First-principles data

Calculations on VCuZn2 [P4/mmm] with N12 (remark: not the ground state) yield an E_f of 0.08 eV per atom. Calculations on Pb2SnSiAs4 [I-42m] with DFT (LDA) yield a calculated E_g of 0.00 eV. With r2SCAN+rVV10, we obtain for PtTe2O8 [C2/m] a ρ_calc of 6.137 g cm⁻³, a mean nearest-neighbour (NN) spacing of 1.857 Å, a unit-cell edge length a of 10.13 Å, a c-axis lattice parameter of 5.072 Å, a conventional-cell β of 105.0 ° and an average distance from the Te site to its 4 nearest neighbors of 1.859 Å. In experiments on B (phase not stated), the band gap is 1.55 eV (298 K). With GLLB-SC, we obtain for α-B a calculated E_g of 1.92 eV. Calculations on Cr2CN [Pmmn] with TPSS (remark: doubtful: it includes the strain energy of another functional's geometry) yield a ΔE vs. P-6m2 order of 9.015 meV atom⁻¹. With HSE06+D3, we obtain for C14H8Hg2I4S6 [P-1] (+1.5% biaxial strain in the (001) plane) a calculated E_g of 2.70 eV. With DFT-PBEsol, we obtain for Mn2HgC [R-3m] a V/N of 12.3 Å^3/atom. Experiment gives TaIr3 (Pm-3m) a volume of 14.67 Å³/atom (diffraction). With DFT-r2SCAN, we obtain for TaIr3 [I4/mmm] a V/N of 14.9 Å^3/atom.